DFT results

rubidium-intercalated graphite (RbC8) by RPBE → longitudinal elastic wave velocity 8.38 km s⁻¹, transverse acoustic velocity 5.14 km s⁻¹, Debye characteristic temperature 261 K [lab value: Debye temperature 361.9 K (calorimetric, low-temperature calorimetry)]
Ba5Ta4O15 [P-3m1, trigonal] by DFT (PBEsol) (remark: of the electrons alone, at long wavelengths) → real part of the refractive index 2.20, optical birefringence 0.115
L12 FeNi3 [Pm-3m] by r2SCAN+D4 → spin magnetic moment of Fe 3.18 Bohr magnetons, spin magnetic moment of Ni 0.80 Bohr magnetons [lab value: ordered moment 2.97 μB (Cu3Au type, for Fe, ordered, neutron diffraction), ordered moment 0.62 μB (for Ni, neutron diffraction)]
H3PO4 [P21/c, monoclinic] by revTPSS (remark: it relaxed far from the starting structure) → enthalpy of formation -1.4 eV per atom [lab value: formation enthalpy -1266.9 kJ/mol, or -1.6413 eV/atom (monoclinic, 298 K)]
rock-salt NbN by DFT (PBE) → enthalpy of formation -1.0 eV per atom [lab value: NbN (hexagonal): formation enthalpy -56.8 kcal/mol]
NaInO2 [R-3m] by B3LYP → computed E_g (direct) 3.84 eV [lab value: band gap 3.9 eV (rhombohedral delafossite, powder, diffuse reflectance spectroscopy)]
ErCl3 [C2/m, monoclinic] by rVV10 (remark: 4f levels left out) → computed E_g (direct) 4.58 eV
Li2In2SiSe6 [Cc, monoclinic], using the r2SCAN-rVV10 relaxed structure by G₀W₀@PBE → computed bandgap 2.8 eV [lab value: band gap 2.54 eV (powder)]
α-SrTa2O6, r2SCAN-optimized structure by G₀W₀@HSE06 → computed E_g (direct) 5.68 eV [lab value: band gap 4.4 eV (orthorhombic)]
C14 TiCr2 [P63/mmc, hexagonal] by HSEsol → enthalpy of formation 0.5 eV per atom
TlCr5Se8 [C2/m] by DFT (PBEsol) → spin magnetic moment of Cr 2.57 Bohr magnetons
BiCdO2Cl [P21/m, monoclinic] by revPBE+D3 → enthalpy of formation -1.2 eV per atom